Computed values

Within PET-OMAD-S (machine-learned potential), PbGeSi4N8 (space group R3m) (remark: without LO-TO splitting) is found to have a highest-frequency Γ mode without LO–TO splitting of 858 cm-1.

Within revPBE, BeZnSe2 (space group P3m1) (strained +4.5% in shear between [0001] and [11-20]) (remark: doubtful: the cell isn't fully relaxed; without LO-TO splitting) is found to have a highest-frequency Γ mode without LO–TO splitting of 728 cm-1.

L10 PdHg (+3% biaxial strain parallel to (001)) was studied in PET-OMat-S (machine-learned potential) (remark: without LO-TO splitting), where its highest-frequency Γ mode without LO–TO splitting equals 141 cm-1.

Ge-IV was studied in Tersoff (force field) (remark: without LO-TO splitting), where its highest-frequency Γ mode without LO–TO splitting equals 300 cm-1. Experimentally, Ge (Fd-3m) has a highest zone-centre phonon of 300 cm⁻¹ (at room temperature, by Raman spectroscopy, on intrinsic Ge).

Within PET-OMat-S (machine-learned potential), PdCo2 (space group P-3m1) (remark: without LO-TO splitting) is found to have a highest-frequency Γ mode without LO–TO splitting of 282 cm-1.

Within MACE-MPA-0 (machine-learned potential), Pb4Ta2O9 (space group P-3m1) (remark: without LO-TO splitting) is found to have a highest-frequency Γ mode without LO–TO splitting of 793 cm-1.

GeBi2SeTe3 (space group Imm2) was studied in PET-OMat-S (machine-learned potential) (remark: without LO-TO splitting), where its highest-frequency Γ mode without LO–TO splitting equals 221 cm-1.

Within GGA-PBE, a two-dimensional (2D) nanosheet of WSe2 (remark: without LO-TO splitting) is found to have a highest-frequency Γ mode without LO–TO splitting of 300 cm-1.

Within MACE-MPA-0 (machine-learned potential), Ag6PbO5 (space group I4mm) (remark: without LO-TO splitting) is found to have a highest-frequency Γ mode without LO–TO splitting of 401 cm-1.

rutile (TiO2) (+1% biaxial strain parallel to (001)) was studied in GGA-PBEsol (remark: without LO-TO splitting), where its highest-frequency Γ mode without LO–TO splitting equals 776 cm-1. Experiment gives unstrained TiO2 (rutile, P42/mnm) a highest zone-centre phonon of 826 cm⁻¹ (Raman-active B2g mode).

cubic KCaF3 was studied in PBEsol+D3(BJ) (remark: without LO-TO splitting), where its highest-frequency Γ mode without LO–TO splitting equals 449 cm-1.

A sheet of GeAsSe (-1% uniaxial strain in its plane, at right angles to a shortest lattice vector) was studied in GGA-PBE (remark: without LO-TO splitting), where its highest-frequency Γ mode without LO–TO splitting equals 315 cm-1.